Calculated properties

At the r2SCAN+D3(BJ) level, TaZrS3Te in P3m1 shows a bulk modulus of 46 GPa.
According to MGGAC, HfNbC₂ in R-3m (+3% biaxial strain in the (11-20) plane, other dimensions held) has a mean Fermi velocity of 6.387 10⁵ m/s.
According to HSEsol+SOC, Zr₃TiN in Pm-3m (remark: without LO-TO splitting) has a highest zone-center phonon of 543 cm⁻¹.
At the PBEsol level, K₃VS₂Se₂ in Cmm2 shows a lowest optical phonon at the zone centre (negative if imaginary) of 27.29 cm⁻¹, a mean electronic relative permittivity of 2.168 and a long-wavelength refractive index (mean over directions) of 1.472.
At the PBEsol level, Ti₆RhTe₂ in P-62m shows a phonon-limited resistivity at 300 K of 79.7 μΩ cm.
At the LC-ωPBE level, Rb₂Pt in Fm-3m (on the lattice of Cs2Pt) shows a calculated band gap of 5.88 eV.
At the HSE06 level, InGaAl2Sb2As2 in Cm (+3.6% uniaxial strain along [010]) shows a lattice constant a of 14.01 Å, a lattice constant b of 4.400 Å, a lattice constant c of 7.319 Å, a density of 4.737 g/cm³, a mean distance to the nearest neighbour of 2.554 Å and a shortest distance from Sb to its first shell of neighbours of 2.631 Å.
According to PBEsol, L10 MnPd in P4/mmm (remark: not the ground state) has a lowest optical phonon at the zone centre (negative if imaginary) of 192.9 cm⁻¹.
According to LDA, CdPbSeTe in P3m1 (remark: doubtful: it includes the strain energy of another functional's geometry) has a formation energy of -0.26 eV per atom.
According to rVV10, copper(II) selenite in P-1 (at 2 GPa) (remark: not the ground state) has a lowest optical phonon at the zone centre (negative if imaginary) of 91.37 cm⁻¹.
According to r2SCAN, Co₂FeGa in P4/mmm has a volume of 11.5 Å³ per atom. Measurements on Co2FeGa (Fm-3m) find a volume of 11.80 Å³/atom (diffraction).
According to PET-OMAD-S (machine-learned potential), CuSiAsS in R3m (remark: without LO-TO splitting) has a highest zone-center phonon of 546 cm⁻¹.
At the PBEsol level, Tl₂PdCl₃Br in Amm2 (-0.8% uniaxial strain along [001]) (remark: without LO-TO splitting) shows a highest zone-center phonon of 328 cm⁻¹.
According to PBEsol, Si₃C in C2/m (+1.5% biaxial strain in the (001) plane) has a volume of 14.8 Å³ per atom.
According to PBEsol, Zn₄SnSiO₈ in F-43m has a shear modulus (Hill average) of 47.37 GPa, a Young's modulus (Hill average) of 130.4 GPa, an elastic constant C11 of 215.1 GPa, an elastic constant C12 of 156.0 GPa and an elastic constant C44 of 64.94 GPa.
According to r2SCAN, potassium hexafluoroosmate(V) in R-3m has a calculated band gap of 2.03 eV.